DFT results

formula  symmetry  system  method  result  experiment
BaS3  P-421m  -1% biaxial strain in the (110) plane  WC  calculated minimum direct band gap 1.260 eV  BaS3 (P-421m): optical gap = 2.6 eV (give or take 0.1, at room temperature, from a Tauc plot of transmittance, on a polycrystalline film)
tetragonal As2Pd2Sr  I4/mmm  -  DFT (PBEsol)  elastic stiffness constant C33 141.4 GPa; elastic stiffness constant C44 43.88 GPa; Hill-averaged Poisson ratio 0.321; longitudinal wave velocity of the polycrystalline aggregate 4.299 km s⁻¹; polycrystalline shear wave velocity 2.208 km s⁻¹; Debye temperature ΘD from the average sound velocity 273.9 K  Debye temperature = 298 K (ThCr2Si2-type, collapsed tetragonal, single crystal, calorimetric, low-temperature heat capacity)
3C-SiC  F-43m  at 10 GPa  PET-MAD-S 1.6 (machine-learned potential)  atomic volume 9.9 Å³ per atom  SiC (F-43m) at ambient pressure: volume = 10.35 Å³/atom (diffraction)
cubic ZnTe (zinc telluride)  F-43m  +1.5% (001) biaxial strain  hybrid DFT (HSE06)  calculated minimum direct band gap 2.134 eV  unstrained ZnTe (cubic, F-43m): band gap = 2.26 eV (300 K)